First-principles data

r²SCAN run on InGaAs2 in Cm finished: As-site bond length averaged over the 4 nearest neighbours = 2.553 Å
DFT-LDA run on RuRh5 in Cmmm, orthorhombic finished: DOS within ~0.2 eV of E_F = 1.136 states/eV per atom
r²SCAN run on YScSi2 in Amm2, orthorhombic finished: calculated density = 3.948 g/cm³, mean nearest-neighbour (NN) spacing = 2.661 Å, cell parameter a = 3.754 Å, unit-cell edge length b = 4.151 Å, c lattice constant = 10.26 Å, Si-site bond length averaged over the 9 nearest neighbours = 2.821 Å
r²SCAN run on GaPbIO6 in P312, trigonal, -0.5% biaxial strain in the (0001) plane finished: energy difference ΔE with respect to the unstrained lattice = 0.583 meV/atom, mean in-plane stress σ_∥ (positive = tensile) = -1.353 GPa
CHGNet 0.3.0 (machine-learned potential) run on Heusler ScPd2Sn, +2% uniaxial strain along [001] finished: energy difference ΔE with respect to the unstrained lattice = -0.158 meV/atom, uniaxial stress σ (positive in tension) = -0.141 GPa
HSE run on Al6PAs5 in C222, orthorhombic, +1.5% biaxial strain in the (001) plane, other dimensions held finished: calculated energy gap = 2.07 eV
GGA-PBEsol run on GaAlPAs in R3m finished: Voigt–Reuss–Hill shear modulus = 45.02 GPa, VRH Young's modulus = 113.1 GPa, elastic tensor component C11 = 145.1 GPa, elastic tensor component C12 = 47.06 GPa, elastic tensor component C13 = 39.06 GPa
r²SCAN run on Ca3Zn3Bi2SbH3 in R3, rhombohedral finished: calculated density = 5.843 g/cm³, mean nearest-neighbour (NN) spacing = 2.131 Å, cell parameter a = 7.603 Å, c lattice constant = 14.63 Å, average nearest-neighbor distance around Sb (CN = 3) = 2.617 Å, average nearest-neighbor distance around Bi (CN = 3) = 2.695 Å
HISS run on In2Al2P3Sb in R3m, rhombohedral finished: softest optical mode frequency at q = 0 (negative if unstable) = 48.72 cm⁻¹
SOGGA run on MgMo2Si2 in P4/mbm finished: DOS within ~0.2 eV of E_F = 0.229 states/eV per atom
HSE run on BaGaSiF in P4/nmm, tetragonal (remark: doubtful) finished: DOS within ~0.2 eV of E_F = 0.082 states/eV per atom
MACE-MPA-0 (machine-learned potential) run on aluminum tantalate in I4_1md, tetragonal finished: mean atomic volume = 10.6 A^3/atom; vs measured: AlTaO4 (C2/m): volume = 11.73 Å³/atom (diffraction)
DFT-LDA run on Rb2CaCd2O4 in C2/m, monoclinic finished: ΔE_f = -1.93 eV atom⁻¹
rVV10 run on Pb3Zn3Te5Se in Cm, monoclinic finished: mean atomic volume = 34.4 A^3/atom
PET-OMat-S (machine-learned potential) run on InAlTe2 in Cm, monoclinic finished: ΔE_f = -0.38 eV atom⁻¹
GGA-PBEsol run on Hf4AgGaN2 in P-6m2, hexagonal finished: ΔE_f = -1.09 eV atom⁻¹